Calculated properties

1. tetragonal Gd2O2Te(101) surface (I4/mmm, #139), 3.7 Å slab: DFT (PBEsol) maximum local spin moment 6.764 μ_B
2. Sr2GdRuO6 (P21/c), neutral O interstitial, 40-atom cell: DFT (PBEsol) (remark: not the ground state) maximum local spin moment 6.838 μ_B
3. CaI2 (R-3m), Se substituting for I, 1 in 24: HSE06+D3 (remark: doubtful: differences from other cells or methods may come from unequal k-meshes, smearings or other settings) maximum local spin moment 0.499 μ_B
4. VPtSe4 (C2/m): HSE06+D3(BJ) maximum local spin moment 1.325 μ_B
5. chalcopyrite-type CuPN2, molybdenum dopant on a phosphorus site, 6.25% Mo-doped: SOGGA11-X (remark: doubtful: differences from other cells or methods may come from unequal k-meshes, smearings or other settings) maximum local spin moment 0.852 μ_B
6. cubic manganese carbide (Mn4C) (Pm-3m, #221): DFT (r2SCAN) (remark: doubtful: a reported test of magnetic order or of stability may not show what is said of it) maximum local spin moment 4.003 μ_B
7. monoclinic strontium calcium nickel fluoride (SrCaNi4F12) (C2/m, #12): TM maximum local spin moment 1.729 μ_B
8. tetragonal Sr2Ag2NiO2Se2 (I4/mmm, #139): hybrid DFT (HSE06) maximum local spin moment 1.727 μ_B
9. monoclinic WO3 (P21/c, #14), indium dopant on a tungsten site (site 2 of 2), substitution level 1/8: BEEF-vdW maximum local spin moment 0.484 μ_B
10. SrMnBi2 (C2): DFT (r2SCAN) maximum local spin moment 4.089 μ_B; vs observed: SrMnBi2 (I4/mmm): ordered moment = 3.75 μB (single crystal, for Mn, 10 K, single-crystal neutron diffraction)
11. 2H-NbS2 (P63/mmc), Mn substituting for Nb, 1 in 8: hybrid DFT (HSE06) maximum local spin moment 3.292 μ_B
12. orthorhombic zinc vanadium oxide (ZnVO3) (Pnma, #62): HSEsol maximum local spin moment 0.864 μ_B